Calculated properties

Compound; Space group; Case; Method; Remark; Result; expt.
LiCaGe2(102) slab; Pnma; -; DFT (r2SCAN); -; surface energy 0.6 J/m²; -
ZnBeGe2N4; I-4; -; DD-r²SCANH with spin-orbit coupling; -; excess of the least direct gap over the band gap by DD-r2SCANH 0.00 eV; -
Al2VO5; Pnnm; -; r²SCAN+U; -; energy of formation -3.0 eV per atom; -
Zr6PdZn; Pm-3; -; DFT (r2SCAN); the magnetic order is undecided; net moment 0.1 μB per atom; -
C14 HfAl2; -; -; DFT (r2SCAN); -; energy of formation -0.5 eV per atom; -
SrCo2GeN; Cmcm; -; DFT (r2SCAN); -; bulk modulus 108 GPa; -
Co2As2O5; C2/c; -; r²SCAN+U; -; energy of formation -1.2 eV per atom; -
GeAs4Te7; P-3m1; -; rev-vdW-DF2; -; volume 28 Å³ per atom; -
Ta2MoOs; Fm-3m; -; DFT (r2SCAN); -; net moment 0.0 μB per atom; -
perovskite NaMgF3; Pnma; -; DFT (r2SCAN); -; net moment 0.0 μB per atom; -
α'-Sr2SiO4(001) slab; -; -; DFT (r2SCAN); -; ionization potential 4.5 eV; -
ZnAlBS4; I-4; -; DFT (r2SCAN); -; net moment 0.0 μB per atom; -
Ta4MoFe(116) slab; P4/mmm; -; DFT (r2SCAN); -; surface energy 3.0 J/m²; -
NaAgF2; R-3m; -; AFQMC on cohesion (against r²SCAN); -; correction by AFQMC to the cohesive energy 0.01 eV per atom; -
Zr2CuGeSi3(150) slab; Cmcm; -; DFT (r2SCAN); -; work function 4.5 eV; -
MnIn4; Im-3m; -; DFT (r2SCAN); -; energy of formation 0.0 eV per atom; -
wurtzite-stannite Cu2MnGeS4; -; -; hybrid DFT (HSE06); -; "calculated least direct gap 2.14 eV; calculated band gap with spin-orbit coupling 2.13 eV; density 4.07 g/cm³; energy above competing phases -16 meV/atom"; band gap 2.21 eV, band gap 1.9 eV, density 4.087 g/cm³ (orthorhombic, X-ray density)
Ba6Sc2Ga4O15; P2/c; -; G₀W₀@r²SCAN (with r²SCAN's spin-orbit coupling added); -; "calculated least direct gap by G0W0 with spin-orbit coupling 5.74 eV; calculated excess of the least direct gap over the band gap by G0W0 with spin-orbit coupling 0.00 eV"; -
SiAsSe3; R-3; -; hybrid DFT (HSE06); -; calculated least direct gap 1.93 eV; -
Ba2V3O9; P21; -; DFT (r2SCAN); -; "largest atomic moment 0.69 μB; magnetisation 0.00 T; lead of parallel spins over the best other order -4 meV per magnetic atom"; -
BaPb2As2; R-3m; -; rev-vdW-DF2; -; volume 32 Å³ per atom; -
Na13Pb2(-211) slab; P-1; -; DFT (r2SCAN); -; work function 2.7 eV; -
VTe; P4/nmm; -; r²SCAN+rVV10; -; volume 25 Å³ per atom; VTe (P63/mmc): volume 20.61 Å³/atom (diffraction)
Sc2TiO5; Cmc21; -; DFT (r2SCAN); -; "calculated gap's slope with the logarithm of the volume -2.06 eV; gap's slope with pressure 12.0 meV per GPa; calculated least direct gap's slope with the logarithm of the volume -2.05 eV"; -
Mn2Al5; P63/mmc; -; DFT (r2SCAN); -; "largest atomic moment 2.51 μB; magnetisation 0.00 T; size of the spin polarisation at Fermi level 0.00 %; lead of parallel spins over the best other order -34 meV per magnetic atom"; -
V3MoO6; R3; -; r²SCANh; -; net moment 0.0 μB per atom; -
SrZnAsF; P4/nmm; -; the RPA on the bulk modulus (on r²SCAN's orbitals); -; bulk modulus by the RPA 58.8 GPa; -
Na4CaUO6; Fdd2; -; DFT (r2SCAN); -; net moment 0.0 μB per atom; -
C36 NbZn2; P63/mmc; (11-23) surface; DFT (r2SCAN); -; surface energy 2.1 J/m²; -
ThNi2P2; P4/nmm; -; DFT (r2SCAN); -; "density 9.04 g/cm³; energy above competing phases 44 meV/atom; cohesive energy 5.48 eV/atom; states at Fermi level 0.43 per eV per atom"; -
D019 Fe3Sn; -; -; r²SCAN+DMFT at 600 K with a fixed double counting; -; "magnetic ions' share of the states at the poorer edge of the gap by DMFT, taken as 0 if there is no gap or a wide band sets it 0.00 %; mean lasting moment of the Fe atoms by DMFT 1.80 μB"; -
YCo9Si4; I4/mcm; double counting: fixed, bands: r2scan, kelvin: 600; r²SCAN+DMFT at 600 K with a fixed double counting, paramagnetic; -; paramagnet's gap by DMFT 0.0 eV; YCo9Si4 (I4/mcm): band gap 0 eV (a metal, no gap)